DFT results

Crystal; Symmetry; Functional; Equilibrium volume V0 within the random phase approximation (RPA) [A^3/atom]; lab value
Li2MgCdHfO5; Cm; the RPA on the volume (on r²SCAN's orbitals); 10.36; -
ZnCO3·5H2O; P-1, no. 2; the RPA on the volume (on r²SCAN's orbitals); 7.91; -
Mg4Si2O7(OH)2·H2O; Cm, no. 8; the RPA on the volume (on r²SCAN's orbitals); 11.59; -
Co4GeSi; Pmn21, no. 31; the RPA on the volume (on r²SCAN's orbitals); 11.25; -
VCoB4; P6/mmm, no. 191; the RPA on the volume (on r²SCAN's orbitals); 7.63; -
Ti3Mo2C3N2; P63/mmc, no. 194; the RPA on the volume (on r²SCAN's orbitals); 9.88; -
Co2MnO5(OH); Pmn21, no. 31; the RPA on the volume (on r²SCAN's orbitals); 8.12; -
SiO2; Cmc21, no. 36; the RPA on the volume (on r²SCAN's orbitals); 16.23; SiO2 (P3121): volume 12.58 Å³/atom (diffraction)